DFT results

formula; symmetry; theory; remark; volume [Å³/atom]; lab value
monoclinic Hf2NbWC4; C2/m, no. 12; GGA-PBEsol; -; 11; -
MgAg2SiTe4; I-42m; PET-OMAD-S (machine-learned potential); -; 31; -
monoclinic Rb3As2; C2/c, no. 15; r²SCAN; -; 37; -
trigonal Nb6C5N; P-31m, no. 162; r²SCAN; -; 11; -
rhombohedral La2CoNiO6; R-3, no. 148; GGA-PBEsol; doubtful; 11; -
tausonite (STO); -; mBEEF; -; 12; volume = 11.91 Å³/atom (diffraction)
monoclinic YNiAu; P21/c, no. 14; r²SCAN+rVV10; -; 18; -
ScNi2Al; Fm-3m; GGA-PBEsol; -; 13; -
orthorhombic CoCrP2; Pmc21, no. 26; MACE-MPA-0 (machine-learned potential); -; 12; -
orthorhombic LaIrZn; Imma, no. 74; PET-OMAD-S (machine-learned potential); -; 19; -
rhombohedral MgVN2; R-3m, no. 166; r²SCAN; -; 9; -
monoclinic ordered In2Se0.5S0.5; C2/m, no. 12; GGA-PBEsol; -; 25; -
orthorhombic TiTaPtAl3; Amm2, no. 38; r²SCAN+SOC; -; 16; -
monoclinic ordered ZnSn0.75Si0.25P2; C2, no. 5; r²SCAN; -; 22; -
monoclinic Sc4Ir2Zn; C2/m, no. 12; r²SCAN; -; 19; -
monoclinic TaNbMoP3; Cm, no. 8; GGA-PBEsol; -; 15; -
Mo2Mn3Co; R-3m; r²SCAN+rVV10; -; 12; -
tetragonal ordered SnAs0.8P0.2; I4/mmm, no. 139; r²SCAN; -; 23; -
orthorhombic CaPtGe; Imm2, no. 44; r²SCAN; -; 20; CaPtGe (Pnma): volume = 19.59 Å³/atom (diffraction)
tetragonal Ag2GaBO4; I-4, no. 82; HSE03; -; 11; -
tetragonal CaRh2Si2; I4/mmm, no. 139; SevenNet-0 (machine-learned potential); -; 17; -
cubic ordered In0.25Ga0.75Se; Pm-3m, no. 221; HISS; -; 22; -
trigonal Cs2KI3; P-3m1, no. 164; PET-OMat-S (machine-learned potential); -; 56; -
tetragonal ordered MgSe0.5Te0.5; P4/mmm, no. 123; HSE; -; 23; -